Q: What does PET-MAD-S 1.6 (machine-learned potential) give for WMo3S3Se5 in Pm (remark: doubtful: it includes the strain energy of another functional's geometry)?
A: The formation energy is -0.79 eV/atom.

Q: What does SCAN give for SnGe5Si2 in P3m1 (ordering with P3m1 symmetry, 10% of pairs unlike)?
A: The formation energy is 0.08 eV/atom.

Q: What does PBEsol give for SrZrO3 in Amm2?
A: The formation energy is -3.34 eV/atom.
In experiments on SrZrO3 (orthorhombic perovskite, Pnma), the formation enthalpy is -1768 kJ/mol (powder, 298.15 K, emf third-law analysis combined with binary oxide data).

Task: estimate the rSCAN result for Ga2Pt in P4/mmm (remark: doubtful: it includes the strain energy of another functional's geometry).
Answer: formation energy -0.32 eV/atom

Task: estimate the LDA result for Pb4SSeTe2 in C2/m (remark: doubtful: it includes the strain energy of another functional's geometry).
Answer: formation energy -0.41 eV/atom

Q: What does PBEsol give for CaRuO2S in P4/mmm?
A: The formation energy is -1.46 eV/atom.

Q: What does LAK give for Ga2Al4NSb5 in P3m1 (remark: doubtful: it includes the strain energy of another functional's geometry)?
A: The formation energy is -0.05 eV/atom.

Q: What does PBEsol give for LiGaTe2 in R-3m?
A: The formation energy is -0.48 eV/atom.

Q: What does LDA give for AgCu2Sb in F-43m?
A: The formation energy is 0.26 eV/atom.

Q: What does rev-vdW-DF2 give for InGaSe2 in P4/ncc?
A: The formation energy is -0.51 eV/atom.

Q: What does PBE give for Hf2VNi7 in P-1?
A: The formation energy is -0.39 eV/atom.

Q: What does PBE+D3(BJ) give for MoCrO6 in Pm?
A: The formation energy is -1.76 eV/atom.